Simulation summary

compound, space group, case, method, remark, result, experiment
GaScCaO4, Pnma, (1 1 1) facet, r²SCAN, -, specific surface energy 1.45 J/m², -
WNbO5, C2/c, start: HSE06, DFT (HSE06), -, HSE06 generalized Kohn–Sham gap underlying the G₀W₀ calculation 1.05 eV, -
Ca8(OH)14Te·H2O, P1, -, r²SCAN+rVV10, -, elastic shear modulus 14 GPa; Young modulus 36 GPa, -
Sb2TeSe2, R3m, -, r²SCAN+rVV10, -, ρ 6.03 g/cc; energy relative to competing phases 10 meV per atom; cohesive energy Ec 2.91 eV atom⁻¹, -
B7O3N5, P-6m2, -, r²SCAN, -, formation energy per atom -1.73 eV atom⁻¹, -
NaK3, P63/mmc, dilute solid solution of copper, r²SCAN, -, solution enthalpy difference (at saturation minus from the element) 0.00 eV, -
CdSiTe3, C2221, -, r²SCAN+rVV10, -, net spin moment 0.00 μB per atom, -
WO3, P21/c, -, HSE, -, calculated energy band gap 3.11 eV, "WO3 (monoclinic, P21/c): band gap = 2.8 eV"
Fe2Ag3B, P-3m1, -, r²SCAN, -, elastic shear modulus 32 GPa; Young modulus 87 GPa, -
LaCaAsTe, P42/mmc, -, r²SCAN+rVV10, -, net spin moment 0.00 μB per atom, -
Ni3Ga3Ge4, Im-3m, "(211) surface, no spin", r²SCAN, -, work function Φ 4.45 eV, -
Ta2Zn2Cd2O9, P-3c1, -, r²SCAN, -, net spin moment 0.00 μB per atom, -
IrScS3, R-3, -, r²SCAN, -, average volume per atom 18.6 Å3/atom, -
Ga2S3, I-4, -, r²SCAN+rVV10, -, formation energy per atom -0.80 eV atom⁻¹, "Ga2S3 (Cc): formation enthalpy = -516 kJ/mol, or -1.07 eV/atom (298 K, thermochemical tables)"
InCd2CuSe4, Cm, (1 1 -1) facet, r²SCAN+rVV10, -, specific surface energy 0.44 J/m², -
GaBe2CuTe4, I-42m, V_Cu, "the study of a defect (r²SCAN, against HSE06's band edges)", -, ΔEf of the defect at midgap under optimal growth conditions for its formation -0.15 eV, -
CuNbO3, C2/m, (110) surface, r²SCAN, -, IP 6.37 eV, -
CuPt2Fe, P4/mmm, -, r²SCAN, -, formation energy per atom -0.31 eV atom⁻¹, -
Mo3Ir2O12, R-3c, -, HSE, -, net spin moment 0.00 μB per atom, -
MoBeB, P63/mmc, (10-12) surface, DFT-LDA, -, work function Φ 5.01 eV, -
SnIn4S8, R3m, -, r²SCAN+rVV10, -, calculated energy band gap 0.82 eV, "SnIn4S8 (cubic, Fd-3m): optical gap = 2.08 eV (powder, 298 K, diffuse reflectance Tauc plot)"
Al3AsS3, Pmn21, -, a search for surface states (r²SCAN+rVV10), -, calculated surface Eg with a semi-local functional 2.01 eV, -
KNiCu5AlAs2, R3m, -, r²SCAN, -, flatness of the minimum-surface-energy crystal shape 1.64; area fraction of the dominant facet family in the Wulff shape 40 %; ⟨γ⟩_Wulff 0.77 J/m²; formation energy of a 5-nanometer particle -0.153 eV atom⁻¹; Wulff crystal sphericity 0.88, -
Cu3Si4O10(OH)2, C2/c, -, r²SCAN+U+rVV10, the magnetic order is undecided, net spin moment 0.00 μB per atom, -